First-principles data

According to r²SCAN+D3(BJ), Hf3S2Se2Te2 (space group P3m1) has a theoretical band gap of 0.0 eV.
At the DFT (PBEsol) level, Ca4PdS6 (space group R-3c) shows a density of 3.334 g/cm³, a mean distance to the nearest neighbour of 2.559 Å, a lattice constant a of 10.88 Å, a lattice constant c of 13.38 Å and a mean distance from the S site to its first shell of neighbours of 2.422 Å.
According to r²SCAN+D3(BJ), rhombohedral bismuth(III) telluride (space group R-3m) (under uniaxial strain of +2.4% in the [0001] direction, other dimensions fixed) has a hole mass (harmonic mean over directions) of 0.274 m_e. In experiments on unstrained Bi2Te3 (R-3m), the hole mass is 0.21 m_e (300 K).
According to r2SCAN meta-GGA, CeY3Rh4P4 (space group C2) (+2% equibiaxial strain in (001)) has an energy relative to the unstrained cell of 9.350 meV/atom and a mean in-plane stress, positive in tension of 3.978 GPa.
According to rVV10, VTeS (space group P2/m) (spins antiparallel between neighbouring (010) planes) has a volume of 22 Å³/atom.
At the AM05 level, Ti4AlC2S (space group P-6m2) shows a density of states within about 0.2 eV of the Fermi level of 0.287 states/eV per atom.
According to r2SCAN meta-GGA, NbVNi4 (space group Pmmn) has a density of 8.763 g/cm³, a mean distance to the nearest neighbour of 2.510 Å, a lattice constant a of 3.572 Å, a lattice constant b of 7.708 Å, a lattice constant c of 5.211 Å and a mean distance from the Nb site to its 12 nearest neighbours of 2.590 Å.
According to LAK, HfNi2Si2 (space group I4/mmm) has a density of states within about 0.2 eV of the Fermi level of 0.496 states/eV per atom.
At the HSE06+D3 level, tetradymite-type Sb2SeTe2 (+5.4% [1-100]/[0001] shear strain) shows a theoretical smallest direct gap of 0.255 eV, an energy relative to the unstrained cell of 3.504 meV/atom and a shear stress of 0.555 GPa. In experiments on unstrained Sb2SeTe2 (R-3m), the band gap is 0.34 eV (296 K, optical transmission).
According to LAK, HfRu5Al4 (space group P4/mmm) (pressure: 5 GPa) has a density of states within about 0.2 eV of the Fermi level of 0.671 states/eV per atom.
According to r²SCAN+rVV10, Mn5Pd (space group Amm2) has a density of states within about 0.2 eV of the Fermi level of 1.224 states/eV per atom.
At the r²SCAN+D3(BJ) level, C2H4N2O2 (space group P2_1/c) (pressure: 3 GPa) (remark: doubtful) shows a hole mass (harmonic mean over directions) of 2.409 m_e.
According to HSE06 hybrid DFT, MnPd2PtNi4 (space group P4/mmm) has a net magnetic moment of 1.1 μB/atom.
According to DD-r²SCANH, TeSe3O8 (space group Pm) has an onset of strong absorption (10 per μm) of 5.988 eV, a reflectance at 589 nm of 11.17 %, a refractive index at 589 nm of 2.004, an extinction coefficient at 589 nm of 0.000, a refractive index at 193 nm of 3.105 and an extinction coefficient at 193 nm of 0.676.
According to r2SCAN meta-GGA, FeC4N6 (space group P4_2/mnm) has a shear modulus (Hill average) of 15.47 GPa, a Young's modulus (Hill average) of 42.90 GPa, an elastic constant C11 of 48.41 GPa, an elastic constant C12 of 46.47 GPa and an elastic constant C13 of 86.07 GPa.
At the TASK level, Cs2CAs2 (space group I4/mmm) shows a mean electron effective mass of 1.00 m_e.